Computed values

crystal; symmetry; case; measured; theory; remark; calculated band gap E_g [eV]
ordered In0.5Ga0.5N; R3m, #160; (0001) biaxial strain, ε = -1%; In0.5Ga0.5N (alloy, wurtzite, P63mc): band gap 1.75 eV (film, 295 K, optical absorption); mBJ; -; 1.25
Mg3CdZn4S8; P3m1, #156; -; -; optB86b-vdW; -; 1.72
defect chalcopyrite cadmium gallium telluride; I-4, #82; -; -; hybrid DFT (HSE06); -; 1.93
CaAgI2Br; C2, #5; -; -; hybrid DFT (HSE06); -; 3.36
KSnFI2; P21/m, #11; -; -; hybrid DFT (HSE06); -; 3.20
MgAuCuSn; F-43m; -; -; DFT-PBEsol; -; 0.00
ordered Ta2W0.5Mo0.5; P4/mmm, #123; -; -; hybrid DFT (HSE06); -; 0.00
CaMn2As2; P-3m1, #164; +3% biaxial strain parallel to (0001), zero out-of-plane strain; -; MS2; not the ground state; 0.00
ordered Ba0.8Sr0.2Te; R-3m, #166; -; -; B3PW91; doubtful: the k-mesh, or the interpolation on it, may be too coarse; 2.74
MgBi2HfO6; R3, #146; -; -; MS0; -; 3.33
CdGa4P4Se; R3m; -; -; hybrid DFT (HSE06); -; 2.11
MgZnSeS; P1, #1; (001) biaxial strain, ε = +2.4%; -; DFT-PBEsol; -; 1.72